We ran rev-vdW-DF2 on corundum-type Mg4O9Ta2 (space group P-3c1) (remark: without LO-TO splitting) and found that its highest phonon wavenumber at q = 0 (without LO–TO splitting) is 799 cm-1. Experiment gives Mg4O9Ta2 (P-3c1) a highest zone-centre phonon of 823 cm⁻¹ (powder, 84 K, Raman scattering).
When rock-salt CrN (space group Fm-3m) is calculated with r2SCANh (remark: without LO-TO splitting), the highest phonon wavenumber at q = 0 (without LO–TO splitting) is 397 cm-1. In experiments on CrN (Fm-3m), the highest zone-centre phonon is 403 cm⁻¹ (film, 300 K, far-infrared ellipsometry).
We ran revPBE+D3 on T′-Nd2CuO4 (space group I4/mmm) (remark: without LO-TO splitting) and found that its highest phonon wavenumber at q = 0 (without LO–TO splitting) is 506 cm-1. Experiment gives Nd2CuO4 (I4/mmm) a highest zone-centre phonon of 511 cm⁻¹ (tetragonal T' structure, single crystal, infrared reflectivity).
When orthorhombic perovskite GaNdO3 is calculated with DFT-PBE (remark: without LO-TO splitting), the highest phonon wavenumber at q = 0 (without LO–TO splitting) is 632 cm-1.
When 3C-CSi (space group F-43m) is calculated with BEEF-vdW (remark: without LO-TO splitting), the highest phonon wavenumber at q = 0 (without LO–TO splitting) is 779 cm-1. Measurements on CSi (F-43m) find a highest zone-centre phonon of 797.5 cm⁻¹ (3C (zinc blende), 292 K, FTIR reflectance).
When PtSe2 (space group P-3m1) is calculated with PET-OMat, harmonic, on a structure that the potential relaxed and DFT didn't (remark: without LO-TO splitting), the highest phonon wavenumber at q = 0 (without LO–TO splitting) is 217 cm-1.
When chalcostibite CuS2Sb is calculated with DFT-PBE (remark: without LO-TO splitting), the highest phonon wavenumber at q = 0 (without LO–TO splitting) is 321 cm-1. When CuS2Sb (chalcostibite, Pnma) is measured, the highest zone-centre phonon is 335 cm⁻¹ (film, Raman).
We ran optB88-vdW on B1 ClLi (remark: without LO-TO splitting) and found that its highest phonon wavenumber at q = 0 (without LO–TO splitting) is 194 cm-1. As measured, ClLi (Fm-3m) has a highest zone-centre phonon of 201 cm⁻¹ (film, far-infrared transmission).
We ran r2SCAN+rVV10 on wurtzite CdS (space group P63mc) (remark: without LO-TO splitting) and found that its highest phonon wavenumber at q = 0 (without LO–TO splitting) is 300 cm-1. Experiment gives CdS (F-43m) a highest zone-centre phonon of 246 cm⁻¹ (film, 4.1 nm, 100 K, in situ resonant Raman).
We ran MS2 on HgCl (space group I4/mmm) (remark: without LO-TO splitting) and found that its highest phonon wavenumber at q = 0 (without LO–TO splitting) is 275 cm-1. Experiment gives it a highest zone-centre phonon of 270 cm⁻¹ (A1g symmetric Hg-Cl stretch, Raman).
We ran B3LYP on MnO3Tb (space group Pnma) (remark: without LO-TO splitting) and found that its highest phonon wavenumber at q = 0 (without LO–TO splitting) is 658 cm-1. Measurements on MnO3Tb (Pnma) find a highest zone-centre phonon of 644.4 cm⁻¹ (orthorhombic perovskite, single crystal, 300 K, far-infrared reflectivity).
We ran r2SCAN+D3 on Cu2CoSnS4 (space group I-42m) (remark: without LO-TO splitting) and found that its highest phonon wavenumber at q = 0 (without LO–TO splitting) is 352 cm-1.
When ε-FeSi is calculated with rev-vdW-DF2 (remark: without LO-TO splitting), the highest phonon wavenumber at q = 0 (without LO–TO splitting) is 468 cm-1. Experiment gives it a highest zone-centre phonon of 454 cm⁻¹ (cubic B20, single crystal, 4 K, far-infrared reflectivity).
When nine-layer rhombohedral BaO3Ru is calculated with revPBE+D3 (remark: without LO-TO splitting), the highest phonon wavenumber at q = 0 (without LO–TO splitting) is 624 cm-1. Measurements on BaO3Ru (R-3m) find a highest zone-centre phonon of 625 cm⁻¹ (9-layer polytype, single crystal, 300 K, Raman scattering).
We ran revTPSS on ferroelectric NNaO2 (remark: without LO-TO splitting) and found that its highest phonon wavenumber at q = 0 (without LO–TO splitting) is 1320 cm-1. In the lab, it shows a highest zone-centre phonon of 1320 cm⁻¹ (ferroelectric, 298 K, nu1 internal mode, A1; only TO frequencies listed).
We ran r2SCANh on ceria (CeO2) (remark: without LO-TO splitting) and found that its highest phonon wavenumber at q = 0 (without LO–TO splitting) is 446 cm-1. In the lab, it shows a highest zone-centre phonon of 465 cm⁻¹ (fluorite).
We ran r2SCAN+D4 on Cs2F6Hf (space group P-3m1) (remark: without LO-TO splitting) and found that its highest phonon wavenumber at q = 0 (without LO–TO splitting) is 582 cm-1.
When wurtzite BeO (space group P63mc) is calculated with B3LYP (remark: without LO-TO splitting), the highest phonon wavenumber at q = 0 (without LO–TO splitting) is 898 cm-1. In the lab, it shows a highest zone-centre phonon of 1097 cm⁻¹ (bromellite, Raman).
When cubic SZn is calculated with RPBE (remark: without LO-TO splitting), the highest phonon wavenumber at q = 0 (without LO–TO splitting) is 246 cm-1. As measured, it has a highest zone-centre phonon of 276.9 cm⁻¹ (inelastic neutron scattering at room temperature).
When Br3Cr (space group R-3) is calculated with vdW-DF-cx (remark: without LO-TO splitting), the highest phonon wavenumber at q = 0 (without LO–TO splitting) is 296 cm-1. Experimentally, it has a highest zone-centre phonon of 278 cm⁻¹ (rhombohedral BiI3 type, single crystal, Raman spectroscopy).
When berndtite (S2Sn) (space group P-3m1) is calculated with revPBE (remark: it relaxed far from the starting structure; without LO-TO splitting), the highest phonon wavenumber at q = 0 (without LO–TO splitting) is 333 cm-1. As measured, it has a highest zone-centre phonon of 339 cm⁻¹ (single crystal, room-temperature far-infrared reflectivity).
We ran DFT (LDA) on rock-salt MnO (space group Fm-3m) (remark: without LO-TO splitting) and found that its highest phonon wavenumber at q = 0 (without LO–TO splitting) is 300 cm-1. Experimentally, it has a highest zone-centre phonon of 267 cm⁻¹ (295 K, infrared reflectivity).
When sphalerite SeZn is calculated with r2SCAN0 (remark: without LO-TO splitting), the highest phonon wavenumber at q = 0 (without LO–TO splitting) is 208 cm-1. When it is measured, the highest zone-centre phonon is 207 cm⁻¹ (zincblende, Raman scattering).
We ran RPBE on chalcopyrite AgGaTe2 (remark: without LO-TO splitting) and found that its highest phonon wavenumber at q = 0 (without LO–TO splitting) is 183 cm-1.
We ran r2SCAN0 on scheelite-type BaMoO4 (space group I41/a) (remark: without LO-TO splitting) and found that its highest phonon wavenumber at q = 0 (without LO–TO splitting) is 956 cm-1. Measurements on BaMoO4 (I41/a) find a highest zone-centre phonon of 892 cm⁻¹ (spontaneous Raman).
We ran r2SCAN0 on zinc-blende ClCu (remark: without LO-TO splitting) and found that its highest phonon wavenumber at q = 0 (without LO–TO splitting) is 160 cm-1. When it is measured, the highest zone-centre phonon is 166 cm⁻¹ (4.2 K, inelastic neutron scattering).
We ran optB86b-vdW on Be (space group P63/mmc) (remark: without LO-TO splitting) and found that its highest phonon wavenumber at q = 0 (without LO–TO splitting) is 694 cm-1.
When Cu3N (space group Pm-3m) is calculated with rVV10 (remark: without LO-TO splitting), the highest phonon wavenumber at q = 0 (without LO–TO splitting) is 611 cm-1. As measured, Cu3N (cubic anti-ReO3, Pm-3m) has a highest zone-centre phonon of 629.1 cm⁻¹ (film, FTIR reflectivity and transmissivity).
We ran PET-OMat, harmonic, on a structure that the potential relaxed and DFT didn't on tetragonal NdO4V (remark: without LO-TO splitting) and found that its highest phonon wavenumber at q = 0 (without LO–TO splitting) is 852 cm-1. When it is measured, the highest zone-centre phonon is 871 cm⁻¹ (zircon, single crystal, 298 K, A1g, highest Raman-active mode).
We ran PBE0 on B1 BaSe (remark: without LO-TO splitting) and found that its highest phonon wavenumber at q = 0 (without LO–TO splitting) is 105 cm-1. As measured, it has a highest zone-centre phonon of 100 cm⁻¹ (infrared reflection TO mode).
When c-Si is calculated with SCAN (remark: without LO-TO splitting), the highest phonon wavenumber at q = 0 (without LO–TO splitting) is 523 cm-1. In experiments on Si (Fd-3m), the highest zone-centre phonon is 520 cm⁻¹ (Raman scattering).
When zinc-blende AlAs (space group F-43m) is calculated with revPBE+D3 (remark: without LO-TO splitting), the highest phonon wavenumber at q = 0 (without LO–TO splitting) is 367 cm-1. In experiments on it, the highest zone-centre phonon is 363 cm⁻¹ (zinc blende, Raman).